Simulation summary

We ran PBEsol on tetragonal yttrium aluminum oxide YAlO$_3$ (space group I4/mcm, #140) and found that its ΔH$_f$ is -3.48 eV per atom. When YAlO3 (perovskite, Pnma) is measured, the formation enthalpy is -1813.4 kJ/mol (298 K).
When hexagonal rubidium iron zinc fluoride Rb$_3$Fe$_2$ZnF$_9$ (space group P6$_3$/mmc, #194) is calculated with PBE+U, the magnetic moment is 0.53 Bohr magnetons per atom.
We ran PBE on tetragonal Ti$_2$MnFe intermetallic (space group P4/mmm, #123) (ε$_{biax}$ = +1.5% in the (001) plane) and found that its volume is 13.4 Å^3/atom.
We ran r2SCAN on monoclinic Na$_2$H$_2$OTe (space group Pm, #6) and found that its directional harmonic mean hole mass ⟨1/m$_h$*⟩⁻¹ is 0.694 mₑ.
When alpha-Cr$_2$O$_3$ (at 5 GPa) is calculated with rigid-ion Morse (force field), the volume is 9.6 Å^3/atom. In experiments on Cr2O3 (R-3c) at ambient pressure, the volume is 9.65 Å³/atom (diffraction).
When Hf2MoNb2N5 (space group I4mm) (on the lattice of Hf2ZrNb2N5) is calculated with PBE, the mean NN distance is 2.202 angstrom and the average distance from the Mo site to its 6 nearest neighbors is 2.262 angstrom.
When cubic V (space group Im-3m, #229) is calculated with PBEsol, the electronic density of states near the Fermi level (within about 0.2 eV) is 1.732 states/eV per atom and the mean Fermi velocity ⟨v$_F$⟩ is 4.037 10⁵ m/s.
When tetragonal ordered SrHf$_{0.5}$Ti$_{0.5}$O$_3$ (space group P4mm, #99) is calculated with PBE (remark: doubtful), the mean NN distance is 2.128 angstrom.
When Al3PAs2 (space group Imm2) (+2% uniaxial strain along [100], other dimensions held) is calculated with PBEsol0, the computed smallest direct gap is 3.070 eV.
When orthorhombic ordered Mo$_{0.75}$W$_{0.25}$S$_2$ (space group Pmm2, #25) (ε$_{biax}$ = +1.6% in the (010) plane) is calculated with PBE+D3(BJ), the volume is 17.8 Å^3/atom.
We ran LDA on B1 KI and found that its compression modulus is 17 GPa. Experimentally, it has a bulk modulus of 12.3 GPa (single crystal, 298 K, from single-crystal elastic constants).
When Ag2Cu3NiSn2 (space group Pm) (-1.5% uniaxial strain along [010]) is calculated with PBE, the largest Ni–ligand distance in the first coordination shell is 3.169 angstrom and the average transverse strain is 0.739 %.
We ran vdW-DF2 on K2ClBr (space group R-3m) (-3% biaxial strain in the (0001) plane, other dimensions held) and found that its lowest zone-center optical phonon frequency (negative if imaginary) is 99.96 cm^-1.
We ran r2SCAN on tiemannite (HgSe) (ε$_{biax}$ = +2.4% in the (001) plane) and found that its energy relative to the unstrained structure is 3.427 meV/atom and its ⟨σ$_∥$⟩ (tension positive) is 0.792 GPa.
We ran PBEsol on Au2CoAl (space group P3m1) (at 2.5 GPa) and found that its volume is 14.6 Å^3/atom.
When Ta2MoZn (space group Fm-3m) is calculated with PBE (remark: without LO-TO splitting), the top zone-centre optical mode is 201 cm^-1.